B1WC predicts that VSrO$_{3}$ (P2$_{1}$/m, No. 11) has a net magnetization of 0.20 Bohr magnetons per atom.
DFT-PBEsol gives Mn3Zn11 (Immm) (-3% biaxial strain in the (001) plane) an average DOS within approximately ±0.4 eV of the Fermi level of 0.510 states/eV per atom, a spin polarisation near the Fermi level of -25.09 %, a max. atomic spin moment m$_{s}$ of 3.120 μ_B and an average in-plane stress (tensile positive) of -6.866 GPa.
DFT-PBEsol predicts that In$_{6}$N$_{2}$P$_{3}$Sb (Pm, No. 6) has a calculated E$_{g}$ of 0.00 eV.
DFT-r2SCAN predicts that AgMg$_{2}$O$_{6}$I (R3, No. 146) has a strong-absorption onset (α = 10 μm⁻¹) of 4.261 eV, an optical reflectance for 589 nm light of 12.09 %, a 589 nm refractive index of 2.062, an extinction coefficient k at 589 nm of 0.083, a 193 nm refractive index of 2.016 and an extinction coefficient k at 193 nm of 0.395.
BEEF-vdW gives LaY5Bi6 (C2/m) (-2.4% uniaxial strain along [100]) an average DOS within approximately ±0.4 eV of the Fermi level of 0.177 states/eV per atom.
DFT (LDA) gives HgPd$_{4}$O$_{8}$ (R-3m, No. 166) (remark: doubtful: it includes the strain energy of another functional's geometry) a ΔH$_{f}$ of -0.64 eV/atom.
DFT (LDA) predicts that CrLaC$_{2}$ (Amm2, No. 38) has a μ$_{orb}$ of the most magnetic element of -0.005 μ_B.
PET-OMAD-S (machine-learned potential) gives In$_{6}$CuSb$_{2}$ (P-62m, No. 189) (P-62m-ordered, unlike-pair fraction 42%) a maximum zone-centre vibrational frequency of the computational cell of 141.7 cm^-1 and a total energy minus that of the P-62m configuration in which 50% of pairs are unlike of 50.60 meV per atom.
r2SCAN-L predicts that SrMgSn2Se4 (Cmmm) (-1.5% biaxial strain in the (100) plane) has a volume per atom of 25.9 Å³ per atom.
PET-OMat-S (machine-learned potential) gives KCoO2 (P63/mmc) a volume per atom of 11.4 Å³ per atom. When KCoO2 (P4/nmm) is measured, the volume is 14.36 Å³/atom (diffraction).
revTPSS predicts that CoMoSi (F-43m, No. 216) (remark: doubtful: it includes the strain energy of another functional's geometry) has a total energy with respect to the Pnma structure of 385.0 meV per atom.
DFT-PBEsol gives Nb2C (P-3m1) a lowest zone-centre optic mode frequency (negative when imaginary) of 155.8 cm^-1.
SCAN+rVV10 predicts that CdAg$_{7}$ (Fm-3m, No. 225) has a volume per atom of 17.1 Å³ per atom.
DFT-PBEsol predicts that Ta4Pt5Pd (P4/mmm) (+3% uniaxial strain along [100]) has a volume per atom of 15.9 Å³ per atom.
DFT-r2SCAN predicts that HgIr$_{7}$ (Fm-3m, No. 225) has a volume per atom of 14.9 Å³ per atom.
PET-OMat-S (machine-learned potential) predicts that NiRuWSi$_{3}$ (R3m, No. 160) has a G$_{Hill}$ of 42.13 GPa, an E$_{VRH}$ of 116.6 GPa, an elastic modulus C$_{11}$ of 197.0 GPa, an elastic modulus C$_{12}$ of 124.1 GPa, an elastic modulus C$_{13}$ of 169.2 GPa and an elastic modulus C$_{33}$ of 264.4 GPa.
DFT-r2SCAN gives Al$_{2}$CaS$_{4}$ (I422, No. 97) a harmonic mean of the directional hole effective masses of 1.151 mₑ.
rVV10 predicts that FeN$_{3}$O$_{3}$Br (P6$_{3}$mc, No. 186) (remark: doubtful) has an electron effective mass m* of 5.43 mₑ.
DFT-PBEsol gives ScY$_{3}$La$_{2}$Se$_{9}$ (P3m1, No. 156) a calculated E$_{g}$ of 0.95 eV.
PBE0 gives Cs$_{3}$H$_{2}$F (I4/mmm, No. 139) a calculated E$_{g}$ of 4.36 eV.
PBEsol+U+SOC gives Li2UTe3 (C2/m) a max. atomic spin moment m$_{s}$ of 2.008 μ_B and a largest orbital moment magnitude on any atom of 3.325 μ_B.
DFT-r2SCAN gives Ni$_{4}$PdCoPt$_{2}$Si$_{4}$ (Amm2, No. 38) (+1% (001) biaxial strain) a maximum first-shell bond length around platinum of 2.999 Å and a perpendicular strain ε$_{⊥}$ along the (001) normal of -0.844 %.
rVV10 predicts that 1T-TiTe2 (P-3m1) (+1% uniaxial strain along [11-20], other dimensions held) has an average DOS within approximately ±0.2 eV of the Fermi level of 0.524 states/eV per atom, an average v$_{F}$ of 3.634 10⁵ m/s, a strain energy E$_{s}$ of 0.673 meV per atom and a σ (uniaxial, tension positive) of 0.749 GPa.
TPSS gives Fe2P2O7 (C2/m) (+1% uniaxial strain along [010], other dimensions held) a max. atomic spin moment m$_{s}$ of 3.628 μ_B.